First-principles data

compound, space group, measured, functional, result
InS, Fm-3m, -, DFT (r2SCAN), bulk elastic modulus 66 GPa
β-silicon nitride, -, "volume 10.39 Å³/atom (150 K, diffraction)", PBEsol+D3(BJ), atomic volume 10.4 A^3/atom